First-principles data

crystal	space group	system	method	remark	result	experimental value
tetragonal TaNbCN	P4/mmm	-	PET-OMat-S (machine-learned potential)	-	isotropic shear modulus μ (Hill approximation) 133.2 GPa; isotropic Young's modulus in the Voigt–Reuss–Hill (VRH) scheme 348.7 GPa; C11 456.4 GPa; C12 300.7 GPa; C13 148.8 GPa; C33 631.6 GPa	-
w-BN	P63mc	-	non-SCC DFTB (tight binding)	-	theoretical band-gap energy 8.85 eV	BN (phase not stated): band gap 6.4 eV (300 K, indirect)
cubic perovskite BTO	-	at 3 GPa	DFT (PBE)	-	isotropic shear modulus μ (Hill approximation) 112.4 GPa; isotropic Young's modulus in the Voigt–Reuss–Hill (VRH) scheme 277.8 GPa; C11 303.5 GPa; C12 110.9 GPa; C44 124.6 GPa	BaTiO3 (cubic, Pm-3m) at ambient pressure: Young's modulus 120 GPa (ceramic, above Tc), C11 214 GPa, C12 140 GPa, C44 108 GPa (single crystal, paraelectric phase); BaTiO3 (tetragonal, P4mm) at ambient pressure: shear modulus 67 GPa (polycrystal, 293 K, isotropic average from single-crystal data)
face-centered cubic platinum	-	-	DFT (PBEsol)	-	atomic volume 15.0 Å^3/atom	volume 15.08 Å³/atom (diffraction)
cubic LiOsCa2O6	Fm-3m	at 3 GPa	DFT (PBE)	-	theoretical band-gap energy 0.00 eV	-
orthorhombic Y2Re4GaGeC2	Amm2	-	WC	doubtful: it includes the strain energy of another functional's geometry	formation energy per atom -0.28 eV atom⁻¹	-
hexagonal tungsten mononitride	P6_3/mmc	+1.5% uniaxial strain along [1-100]	DFT (PBE)	-	unit-cell edge length a 2.884 Å; lattice parameter c 11.56 Å; calculated density 15.94 g/cm³; ⟨dNN⟩ 2.177 Å; d_min(W–first shell) 2.157 Å; largest W–ligand distance in the first coordination shell 2.240 Å	unstrained WN (phase not stated): density 15940 kg/m³
rhombohedral Y4Fe3Rh6Si5	R-3m	-	DFT (PBE)	-	unit-cell edge length a 5.434 Å; lattice parameter c 33.47 Å	-
MgGeN2	R3m	+0.75% biaxial strain in the (0001) plane	mBJ	-	theoretical band-gap energy 1.27 eV	MgGeN2 (Pna21): band gap 4.28 eV (film, optical transmittance)
hexagonal ScAl3C3	P6_3/mmc	+0.75% biaxial strain in the (0001) plane	HSEsol	-	theoretical smallest valence-to-conduction band gap at the same k-point 2.266 eV	-
tetragonal Mn2NiGaN	P4/mmm	-	DFT (PBE)	-	N(E) within ~0.2 eV of EF 0.557 states/eV per atom; spin polarization near EF 1.22 %; maximum atom-resolved spin moment 1.561 Bohr magnetons	-
trigonal MgZn4CuO6	P3m1	-	DFT (PBE)	-	calculated density 5.049 g/cm³; ⟨dNN⟩ 1.987 Å; unit-cell edge length a 3.275 Å; lattice parameter c 15.77 Å; average distance from the Cu site to its 4 nearest neighbors 1.991 Å	-